Computed values

Experimentally, unstrained CuGaS2 (chalcopyrite, I-42d) has a band gap of 2.44 eV. According to PBEsol, CuGaS2 (R-3m) (+3% biaxial strain in the (0001) plane, other dimensions held) has a calculated energy gap of 0.00 eV.
At the PBE+D3(BJ) level, CuAu-ordered GaAlN2 (P-4m2) (+3% biaxial strain in the (110) plane) shows a calculated minimum direct energy gap of 2.336 eV.
When unstrained MgCO3 (R-3c) is measured, the volume is 9.32 Å³/atom (diffraction). According to PET-MAD-S 1.6 (machine-learned potential), magnesite (MgCO3) (R-3c) (+1% biaxial strain in the (0001) plane) has a cell volume per atom of 9.4 Å³/atom.
At the optB88-vdW level, KBiHf2O6 (Pmm2) (pressurized to 7.5 GPa) shows a calculated energy gap of 3.62 eV.
According to rev-vdW-DF2, Ca2Si2S3Te3 (C2/m) (on the lattice of Cd2Si2S3Te3) has an avg. NN distance rNN of 2.507 Å and a mean Ca-site bond distance (CN = 6) of 2.868 Å.
At the PBEsol level, Mg4NSbBr2 (I-4m2) shows a mass density of 3.915 g/cm3, an avg. NN distance rNN of 2.449 Å, a lattice parameter a of 5.281 Å, a c-axis length of 11.95 Å and a mean Br-site bond distance (CN = 4) of 2.731 Å.
According to PBEsol, Li2GaAlO4 (P-3m1) has a formation enthalpy of -2.23 eV atom⁻¹.
Experiment gives Mn3Si (DO3, Fm-3m) an ordered moment of 0.19 μB (for Mn, A,C site). According to LAK, Mn3Si (Pm-3m) has an electronic density of states near the Fermi level (within about 0.2 eV) of 1.014 states/eV per atom, a mean magnitude of the group velocity on the Fermi surface of 3.402 10⁵ m/s, a spin polarisation of the electronic states near the Fermi level of -54.94 % and a largest single-site spin moment (m_max) of 3.644 μ_B.